Q: What does SevenNet-0 (machine-learned potential) give for LuAg5 (C2/m)?
A: The formation energy per atom is -0.15 eV per atom.

Q: What does r²SCAN give for Cu3AgO4 (P2)?
A: The formation energy per atom is -0.56 eV per atom.

Q: What does PET-OMAD-S (machine-learned potential) give for SnSTe (P3m1) (remark: doubtful: it includes the strain energy of another functional's geometry)?
A: The formation energy per atom is -0.19 eV per atom.

Q: What does r²SCAN give for Hf3GeN2 (P63/mmc)?
A: The formation energy per atom is -1.49 eV per atom.

Q: What does LAK give for Mg3Pt3Zn2 (Immm) (remark: doubtful: it includes the strain energy of another functional's geometry)?
A: The formation energy per atom is -0.72 eV per atom.

Q: What does r²SCAN give for Cu2Ag (P63/mmc)?
A: The formation energy per atom is 0.20 eV per atom.

Task: estimate the optPBE-vdW result for Ca3GdNP2 (Immm).
Answer: formation energy per atom -1.34 eV per atom

Q: What does HSE06 give for NbFe3Te4 (P-43m) (remark: doubtful: it includes the strain energy of another functional's geometry)?
A: The formation energy per atom is -0.34 eV per atom.

Task: estimate the HSE06 result for GeC (P63/mmc) (remark: doubtful: it includes the strain energy of another functional's geometry).
Answer: formation energy per atom 0.83 eV per atom

Task: estimate the PET-MAD-S 1.6 (machine-learned potential) result for Sr2PtZn (R3m).
Answer: formation energy per atom -0.66 eV per atom

Task: estimate the HSE06 result for IrGe (P21/c).
Answer: formation energy per atom -0.38 eV per atom
In experiments on IrGe (Pnma), the formation enthalpy is -66.2 kJ/mol (by direct synthesis calorimetry).

Task: estimate the HSE06 result for Mo2IrO6 (P-3m1) (remark: not the ground state).
Answer: formation energy per atom -1.28 eV per atom

Q: What does HSE06 give for Zr3PdNi3As4 (Pm) (remark: doubtful: it includes the strain energy of another functional's geometry)?
A: The formation energy per atom is -0.98 eV per atom.

Q: What does SCAN give for CaCd5As4 (P-3m1) (remark: doubtful: it includes the strain energy of another functional's geometry)?
A: The formation energy per atom is -0.37 eV per atom.

Q: What does HSE06 give for TiW3S6Se2 (R-3m) (remark: doubtful: it includes the strain energy of another functional's geometry)?
A: The formation energy per atom is -0.58 eV per atom.

Q: What does GAM give for In4Al2Sb3As3 (P-4m2)?
A: The formation energy per atom is 0.07 eV per atom.

Task: estimate the r²SCAN result for Cd2SnGeP2Sb2 (C2).
Answer: formation energy per atom -0.06 eV per atom

Q: What does optB88-vdW give for BaSrLa2N2O2 (R3m) (ordered R3m structure with 10% unlike-atom pairs) (remark: doubtful: it includes the strain energy of another functional's geometry)?
A: The formation energy per atom is -2.32 eV per atom.

Q: What does PBEsol give for Pb4S3Te (C2/c)?
A: The formation energy per atom is -0.48 eV per atom.

Task: estimate the rVV10 result for SiBi4Se7 (P-3m1).
Answer: formation energy per atom -0.29 eV per atom

Task: estimate the LAK result for NaLi2MoO4 (P-42c) (remark: doubtful: it includes the strain energy of another functional's geometry).
Answer: formation energy per atom -2.22 eV per atom

Q: What does r2SCAN+rVV10 give for Sn5Si2C7 (R3m)?
A: The formation energy per atom is 0.75 eV per atom.

Task: estimate the r2SCAN+rVV10 result for Cs2NiCl5 (P4/mmm).
Answer: formation energy per atom -1.66 eV per atom

Q: What does MACE-MPA-0 (machine-learned potential) give for Hf6AlGaP (P-6)?
A: The formation energy per atom is -0.59 eV per atom.

Task: estimate the SOGGA result for La2PdAgO6 (R-3) (remark: doubtful: it includes the strain energy of another functional's geometry).
Answer: formation energy per atom -1.90 eV per atom

Task: estimate the r²SCAN result for Bi2Ge2S7 (C2/m).
Answer: formation energy per atom -0.24 eV per atom

Q: What does r²SCAN give for MgHfPtZn (P-42m)?
A: The formation energy per atom is -0.65 eV per atom.

Q: What does mBEEF give for CuS2C2O6F6 (P-1) (remark: doubtful: it includes the strain energy of another functional's geometry)?
A: The formation energy per atom is -1.52 eV per atom.

Q: What does PBEsol give for Sc5AsS4 (Immm)?
A: The formation energy per atom is -1.91 eV per atom.

Task: estimate the HSE06 result for Ge3Se4 (C2/m) (remark: doubtful: it includes the strain energy of another functional's geometry).
Answer: formation energy per atom -0.12 eV per atom

Q: What does MS1 give for TaCrNb2C4 (C2/m) (remark: doubtful: it includes the strain energy of another functional's geometry)?
A: The formation energy per atom is -0.33 eV per atom.

Task: estimate the r2SCAN+D3(BJ) result for SnSSe (Pmn21).
Answer: formation energy per atom -0.51 eV per atom